[r²SCAN+D3(BJ)] Ba4SbAs3O14 (C2/m): directional harmonic mean hole mass ⟨1/m_h*⟩⁻¹ = 1.533 m_e
[DFT-HSE06] intermetallic MgScCuSn (F-43m): shear modulus (VRH average) = 30.47 GPa, aggregate Young's modulus Y (VRH) = 79.88 GPa, C11 = 94.96 GPa, C12 = 57.98 GPa, C44 = 42.59 GPa, Poisson's ratio ν_H in the Hill approximation = 0.311
[PET-OMAD-S (machine-learned potential)] MgTiZr2C (P4/mmm): shear modulus (VRH average) = 76.65 GPa, aggregate Young's modulus Y (VRH) = 189.0 GPa, C11 = 249.2 GPa, C12 = 52.30 GPa, C13 = 52.06 GPa, C33 = 249.1 GPa
[DFT-HSE06] vanadium iridium germanide VIrGe (F-43m): C44 = 97.04 GPa, Poisson's ratio ν_H in the Hill approximation = 0.332, v_L (polycrystal) = 5.449 km/s, transverse elastic wave velocity in the polycrystal = 2.733 km/s, θ_D from elastic constants = 361.4 K
[SevenNet-0 (machine-learned potential)] zirconium vanadium tungsten nitride Zr4VWN6 (C2/m) (remark: not the ground state): E_f = -1.25 eV/atom
[HSE12s+SOC] barium strontium zinc arsenide BaSrZnAs2 (Cmc2_1): calculated minimum direct energy gap = 1.069 eV, directional harmonic mean hole mass ⟨1/m_h*⟩⁻¹ = 0.275 m_e
[PET-OMat-S (machine-learned potential)] KNaSnPbBr6 (R3): incompressibility = 17 GPa
[r²SCAN+rVV10] Ti3Te2 (I4/mmm) (remark: doubtful: it includes the strain energy of another functional's geometry): E_f = -0.63 eV/atom
[DFT-HSE06] yttrium rhodium carbide YRhC2 (C2): electronic density of states near the Fermi level (within about 0.4 eV) = 0.127 states/eV per atom
[DFT-r2SCAN] Hf2GaC (R-3m), -1.5% uniaxial strain along [11-20]: electronic density of states near the Fermi level (within about 0.2 eV) = 0.256 states/eV per atom, mean carrier speed at the Fermi energy = 6.890 10⁵ m/s, strain energy = 3.131 meV/atom, uniaxial stress σ (positive in tension) = -4.173 GPa
[DFT-HSE06] intermetallic NiPtCuAl (Pmmm), using the AgPtCuAl cell parameters (remark: doubtful; without LO-TO splitting): highest phonon wavenumber at q = 0 (without LO–TO splitting) = 209 cm-1
[DFT-HSE06] zirconium gallium zinc carbide Zr4GaZnC2 (P-6m2): C33 = 201.2 GPa, C44 = 29.12 GPa, Poisson's ratio ν_H in the Hill approximation = 0.295
[CHGNet 0.3.0 (machine-learned potential)] copper manganese arsenide CuMnAs (P4/nmm) (remark: not the ground state): average volume per atom = 14.3 Å³ per atom
[DFT-r2SCAN] Cs2AlF5 (P4/mmm): average volume per atom = 20.8 Å³ per atom; vs experimental value: Cs2AlF5 (Pmn21): volume 19.29 Å³/atom (295 K, diffraction)
[DFT-PBEsol] ScSF (P4/nmm), using the YSF cell parameters: lowest zone-center optical phonon frequency (negative if imaginary) = 42.05 cm-1
[PBEsol on HSE06 bands + spin-orbit coupling] SiSbH (R3m) (remark: doubtful): p-type carrier mobility at room temperature (orientational average) = 368.9 cm²/Vs, basal-plane hole mobility at room temperature = 552.8 cm²/Vs, mobility of holes in the c direction at room temperature = 0.996 cm²/Vs